First-principles data

crystal & space group & case & method & V/N [Å³/atom] & experimental value \\
\hline
CdHgS2 & Cm & -0.5% uniaxial strain along [100] & AM05 & 25.4 & - \\
L12 ScIr3 & Pm-3m & - & PBEsol & 14.8 & - \\
SiO2 & C2/c & -4.5% uniaxial strain along [010] & Tersoff (force field) & 15.4 & unstrained SiO2 (C2/c): volume = 17.22 Å³/atom (diffraction) \\
WSn4S10 & P-3m1 & - & rVV10 & 22.6 & - \\
Bi3InS3Se3 & R3m & - & PET-MAD-S 1.6+D3(BJ) (machine-learned potential) & 26.4 & - \\
In2GaAs3 & Imm2 & - & PBE+D4 & 26.5 & - \\
RbInTe2 & I4/mcm & - & LDA & 33.6 & - \\
TiNb3O8 & Immm & - & LDA & 11.2 & - \\